First-principles data

Within r2SCAN, monoclinic MgAg6Al3 in P2_1/m is found to have a formation energy of -0.07 eV/atom. La8Zn7C8As in Cm was studied in r2SCAN, where its computed band gap equals 0.00 eV. Within r2SCAN, triclinic NaTbP2S6 in P-1 is found to have a density-of-states mass of the electrons of 1.23 mₑ, a density-of-states mass of the holes of 4.49 mₑ, an electrons' least distance to the next band, among the states near their edge of 0.33 eV, an electron mass in the lightest direction of 0.71 mₑ, an electron mass in the heaviest direction of 1.85 mₑ and a distance from the electrons' edge to the other spin's of 0.00 eV. pyrochlore lead pyrotantalate in Fd-3m was studied in r2SCAN, where its shear modulus equals 92 GPa and its Young's modulus equals 234 GPa. Within r2SCAN, TaPd2Cu in Pmmn is found to have a volume of 14.6 Å³/atom. Within r2SCAN, the (101) surface of ErZn12 in I4/mmm is found to have an adsorption energy of whole H2 in r2SCAN of -0.26 eV. monoclinic Sr19Al9N9 in C2/m was studied in r²SCAN+rVV10 (remark: the magnetic order is undecided), where its net magnetic moment equals 0.01 μB/atom. monoclinic AsSe2 in C2 was studied in a fit to the RPA's screening (on r²SCAN's bands), where its inverse range of the screening equals 1.19 Å⁻¹. Within r2SCAN, hexagonal LaAuCd in P-62m is found to have a computed band gap of 0.00 eV. Within PBEsol, Li2Ta3N5 in C2/m is found to have a bulk modulus of 251 GPa. Within r2SCAN, rhombohedral Y2Rh3Ge in R-3m is found to have a density of 8.77 g/cm³, an energy above competing phases of -13 meV/atom, a cohesive energy of 5.67 eV/atom and a states at Fermi level of 0.53 per eV per atom. GdICl2 in P21/m was studied in PBEsol ΔSCF, scaled to measurement, where its estimated energy of Ce³⁺'s lowest 4f-5d absorption equals 3.46 eV.